Computed values

- VSiC₂ (space group P3m1): PET-MAD-S 1.6 (machine-learned potential) shear modulus (Hill average) 115.2 GPa, Young's modulus (Hill average) 292.9 GPa, elastic constant C11 385.1 GPa, elastic constant C12 118.3 GPa, elastic constant C13 126.4 GPa, elastic constant C33 408.5 GPa
- TiSiTe₂ (space group Pmm2): DFT (LDA) density of states at the Fermi level 0.526 states/eV per atom
- C40 VSi₂, (0001)-plane biaxial strain: +3%: PET-OMAD-S (machine-learned potential) volume 13.0 Å³ per atom [experiment: unstrained VSi2 (P6422): volume 12.82 Å³/atom (diffraction)]
- NbVO5 (space group Cm): MACE-MPA-0 (machine-learned potential) volume 13.7 Å³ per atom
- indium aluminum phosphide InAl₄P₅ (space group R3m): hybrid DFT (HSE06) theoretical band gap 1.83 eV
- ZrSi5C5Sn (space group P3m1): DFT (PBE) (remark: doubtful: it includes the strain energy of another functional's geometry) energy of formation 0.17 eV per atom
- HfZr2TiSi4 (space group Pm), +1% biaxial strain in the (001) plane: DFT (PBE) lattice constant a 5.291 Å, lattice constant b 3.799 Å, lattice constant c 6.825 Å, density 6.310 g/cm³, mean distance to the nearest neighbour 2.589 Å, shortest distance from Ti to its first shell of neighbours 2.643 Å
- cesium barium bromide Cs₄BaBr₆ (space group R3̄c), +3.6% uniaxial deformation along [112̄0], cell otherwise fixed: HSE06@PBE theoretical smallest direct gap 5.290 eV
- TaNbW₂ intermetallic (space group C2/m), C2/m atomic arrangement with 67% mixed pairs: PBE+SOC theoretical band gap 0.00 eV
- TiWAl4 (space group Amm2), -1% uniaxial strain along [001]: EAM (force field) energy relative to the unstrained cell 0.179 meV/atom, uniaxial stress, positive in tension -0.310 GPa
- indium gallium aluminum sulfide In₂GaAlS₆ (space group P6̄m2): DFT (r2SCAN) energy of formation -0.81 eV per atom
- SnSiO₄ (space group Cmmm), (010)-plane biaxial strain: +1.2%: revTPSS volume 10.3 Å³ per atom